{"compound": "zinc-blende BP", "space_group": "F-43m", "system": "-0.75% biaxial strain in the (110) plane", "method": "GW (G₀W₀@PBE)", "calculated min. direct gap [eV]": 4.246, "experimental value": "BP (F-43m): smallest direct gap = 4.25 eV (film, photo- and electroreflectance)"}
{"compound": "orthorhombic Ga3NP2", "space_group": "Imm2, no. 44", "method": "GGA-PBEsol", "formation enthalpy [eV per atom]": -0.35}
{"compound": "L1₁-ordered CuPt", "system": "+1.5% uniaxial strain along [0001]", "method": "EAM (force field)", "volume per atom [Å³ per atom]": 12.9}
{"compound": "rhombohedral ZnMgSe2", "space_group": "R-3m, no. 166", "method": "GGA-PBEsol", "lowest optical-branch frequency at the BZ center (negative for an imaginary mode) [cm^-1]": 56.34}
{"compound": "tetragonal NbTaN", "space_group": "P4/nmm, no. 129", "method": "r²SCAN", "lowest optical-branch frequency at the BZ center (negative for an imaginary mode) [cm^-1]": 99.13}
{"compound": "trigonal AlBAs2", "space_group": "P3m1, no. 156", "method": "GGA-PBEsol", "ρ_calc [g/cm³]": 4.301, "mean nearest-neighbor separation [angstrom]": 2.184, "lattice parameter along the a axis [angstrom]": 3.661, "lattice constant c [angstrom]": 6.241, "mean first-shell distance at the As site [angstrom]": 2.238}
{"compound": "CsCl-type YMg", "system": "+0.8% uniaxial strain along [110]", "method": "GGA-PBEsol", "DOS within ~0.2 eV of E_F [states/eV per atom]": 1.242, "avg. Fermi velocity v_F [10⁵ m/s]": 2.894, "direction-averaged Drude plasma frequency [eV]": 3.778, "mean ρ_0 × λ over crystal directions [10⁻¹⁶ Ω m²]": 11.35, "strain energy per atom [meV atom⁻¹]": 0.338, "uniaxial stress (tension positive) [GPa]": 0.467}
{"compound": "AlSb", "system": "at 8 GPa", "method": "PBE+D3(BJ)", "calculated min. direct gap [eV]": 2.554, "experimental value": "AlSb (zincblende, F-43m) at ambient pressure: smallest direct gap = 2.3 eV (0 K, at zone centre)"}